DFT results

crystal; space group; theory; r2SCAN gap without the coupling [eV]; experiment
Bi₂(SO₄)₃; R3̄c; r2SCAN; 4.52; -
CeAg3F7; Cm; r2SCAN; 0.91; -
Cu₆PS₅Br; R3c; r2SCAN; 1.09; Cu6PS5Br (F-43m): band gap 2.2 eV (powder, UV-vis-NIR diffuse reflectance)
C₃₀H₂₂N₈O₂; P1̄; r2SCAN; 1.85; -
C₆H₆BFO₂; P2₁/c; r2SCAN; 4.09; -
K₂P₃; Fddd; r2SCAN; 1.26; -
Rb₂ZrF₆; P3̄m1; r2SCAN; 7.61; -
HgCdAt₄; P4̄m2; r2SCAN; 1.07; -
CsKSnI₄; I4mm; r2SCAN; 1.00; -
Tl₂H₂Te; R3̄m; r2SCAN; 0.49; -
K2ThSb2O6; P-3m1; r2SCAN; 3.70; -
CsRb₃K₂Sb₂; P3m1; r2SCAN; 0.62; -
Rb2ZrBr2Cl4; I4/mmm; r2SCAN; 3.46; Rb2ZrBr2Cl4 (alloy, Fm-3m): optical gap 3.78 eV (optical band gap)
Zn₃O(SO₄)₂; Cmcm; r2SCAN; 4.18; -
C₂₆H₁₆F₈P₂; P1̄; r2SCAN; 3.25; -
Ag₂MgScF₇; Imm2; r2SCAN; 2.51; -
CeHg₂F₈; I4̄2m; r2SCAN; 2.08; -
Sr4GeI4; C2/m; r2SCAN; 0.67; -
YNbN₂; P6₃/mmc; r2SCAN; 0.07; -
C₈H₈Br₂; P2₁/c; r2SCAN; 3.85; -
Fr4PoSe; P4/mmm; r2SCAN; 1.48; -
β-SiBr₄; -; r2SCAN; 4.64; -
BaAs₃; P2₁/c; r2SCAN; 1.25; -
La₂PtO₄; Cmce; r2SCAN; 0.86; -